First-principles data

* InAl3P2As2 [No. 25], +1.6% axial strain along [100] at fixed cross-section: PBE calculated smallest direct gap 1.363 eV
* MgZnO2 [No. 156], +2.4% (0001) biaxial strain, out-of-plane dimension fixed: HSE06@PBE calculated smallest direct gap 3.307 eV [experimental value: MgZnO2 (alloy, P63mc): band gap 4.5 eV (film)]
* MoS2, freestanding sheet: PBEsol calculated smallest direct gap 1.807 eV
* arsenopyrite (FeAsS), biaxial ε_∥ = +2%, (100) plane: GW (G0W0 from PBE) calculated smallest direct gap 0.844 eV [experimental value: unstrained FeAsS (P21/c): band gap 0.78 eV]
* Hf2TiS6 [No. 12]: r2SCAN0 calculated smallest direct gap 2.317 eV
* Na2TaNbO6 [No. 99]: PBE0@PBE calculated smallest direct gap 5.113 eV
* Y3Ga2AlN6 [No. 8]: LAK calculated smallest direct gap 2.672 eV
* Zn2SeTe [No. 156], -1.5% (11-20) biaxial strain, out-of-plane dimension fixed: PBE+D3 calculated smallest direct gap 0.604 eV [experimental value: unstrained ZnSe0.5Te0.5 (alloy, F-43m): band gap 2.3 eV]
* Ca2TiSnO6 [P4/mmm]: PBEsol+U calculated smallest direct gap 3.058 eV
* ZnGa2O4 spinel, +3.6% uniaxial strain parallel to [111]: r2SCAN calculated smallest direct gap 3.009 eV
* Sc4In4AlGaN10 [No. 6]: PBE calculated smallest direct gap 1.779 eV
* InAlPSb [Pmm2], -1% uniaxial strain along [001]: HSE06@PBE calculated smallest direct gap 0.894 eV
* AlB2P3 [No. 156], +1% uniaxial strain parallel to [0001]: HSE06@PBE calculated smallest direct gap 2.246 eV
* Y3TaO7 [No. 63]: HSE06@PBE calculated smallest direct gap 5.484 eV
* ScCu2InO4 [C2/m], +0.75% uniaxial strain along [001]: r2SCAN calculated smallest direct gap 1.600 eV
* TiO2 [No. 180]: LDA calculated smallest direct gap 3.516 eV [experimental value: TiO2 (anatase, I41/amd): smallest direct gap 3.5 eV]
* Cs2CO3 [P63/mcm], on the lattice of Tl2CO3: PBEsol calculated smallest direct gap 3.406 eV
* KYF4 [No. 166], shear strain of +4.5% between the [0001] and [1-100] directions: HSE06@PBE calculated smallest direct gap 9.215 eV
* 2H-SnS2 [No. 164]: HSE06 calculated smallest direct gap 2.397 eV [experimental value: smallest direct gap 2.88 eV (optical measurement)]
* GeSiO4 [Cmmm], +2.4% uniaxial strain along [001]: PBE0@PBE calculated smallest direct gap 5.612 eV
* TiSnS4 [No. 164], biaxial ε_∥ = -0.8%, (0001) plane: GW (G0W0 from PBE) calculated smallest direct gap 1.595 eV
* In7P4As3 [No. 8], biaxial ε_∥ = +1.2%, (001) plane: PBEsol (remark: doubtful: the gap is so narrow that the bands may be crossed or inverted) calculated smallest direct gap 0.043 eV
* In2GaAlO6 [No. 146], +1.5% uniaxial strain parallel to [11-20]: HSE06@PBE calculated smallest direct gap 3.705 eV
* MgZn2O3 [No. 156]: HSE06@PBE calculated smallest direct gap 2.872 eV [experimental value: MgZn2O3 (alloy, P63mc): band gap 3.99 eV (film, optical transmission)]